DFT results

CaLaAuZn in F-43m, cubic; DFT (PBEsol); cell volume per atom: 24.3 Å^3/atom
scheelite lutetium orthovanadate; PET-MAD-S 1.6 (machine-learned potential); cell volume per atom: 11.3 Å^3/atom [experiment: LuVO4 (I41/amd): volume = 12.80 Å³/atom (298 K, diffraction)]
TiPSe in Immm, orthorhombic; PET-OMAD-S (machine-learned potential); cell volume per atom: 16.1 Å^3/atom
PdAuAgCu in P4mm; EAM (force field) (remark: doubtful: it relaxed to a cell whose proportions differ from the given one's by over 8%); cell volume per atom: 15.1 Å^3/atom
WRuGe2 in Fm-3m, cubic; r2SCAN+D3(BJ)-ATM; cell volume per atom: 14.3 Å^3/atom
wurtzite-derived cadmium germanium nitride; PET-OMat-S (machine-learned potential); cell volume per atom: 13.6 Å^3/atom
ordered In0.25Al0.75P0.75As0.25 in Cm, monoclinic; DFT (r2SCAN); cell volume per atom: 22.3 Å^3/atom
Ta2Mo4RuIr in Pmmm, orthorhombic; vdW-DF3-opt1; cell volume per atom: 15.7 Å^3/atom
ZrTaPtGe2 in Cm, monoclinic; DFT (PBEsol); cell volume per atom: 16.9 Å^3/atom
MgPt2Ga in Fmmm; DFT (r2SCAN); cell volume per atom: 14.9 Å^3/atom
LiAgUF8 in I-4m2, tetragonal; LDA+U+SOC; cell volume per atom: 13.4 Å^3/atom
Sc8Fe3RuPd4 in I4/mmm, tetragonal; SevenNet-0 (machine-learned potential); cell volume per atom: 16.7 Å^3/atom
TaTi2Fe in Ama2, orthorhombic; EAM (force field) (remark: doubtful: it relaxed to a cell whose proportions differ from the given one's by over 8%); cell volume per atom: 16.4 Å^3/atom
CaCrO4 in Imma; hybrid DFT (HSE06); cell volume per atom: 14.2 Å^3/atom [experiment: CaCrO4 (I41/amd): volume = 13.89 Å³/atom (diffraction)]
Sn3GeSe4S4 in P1; r2SCAN+D3(BJ); cell volume per atom: 28.9 Å^3/atom
Ti4AuGa3 in P4/mmm; SCAN+rVV10 (remark: doubtful: the cell may not be fully relaxed); cell volume per atom: 15.4 Å^3/atom
VRuRh4 in P2/m, monoclinic; DFT (r2SCAN); cell volume per atom: 13.5 Å^3/atom
Pt9Li2Ag in P-3m1, trigonal; vdW-DF3-opt1; cell volume per atom: 14.7 Å^3/atom
ordered Hf1.5Ti1.5Al in Pmm2, orthorhombic; PET-OMAD-S (machine-learned potential); cell volume per atom: 18.2 Å^3/atom
SrMgGe in Pnma, orthorhombic; r2SCAN+D3(BJ); cell volume per atom: 25.2 Å^3/atom
AgRh5Co6Al4 in Cm, monoclinic; DFT (PBEsol); cell volume per atom: 12.6 Å^3/atom
Sc4Cr2MnReC2Si4 in P1, triclinic; DFT (PBEsol); cell volume per atom: 14.1 Å^3/atom
Cu2CaSiTe4 in Fmm2; PET-OMat-S (machine-learned potential); cell volume per atom: 30.1 Å^3/atom
Ba2ThCu2S5 in C2/m; hybrid DFT (HSE06); cell volume per atom: 24.1 Å^3/atom [experiment: volume = 23.49 Å³/atom (100 K, diffraction)]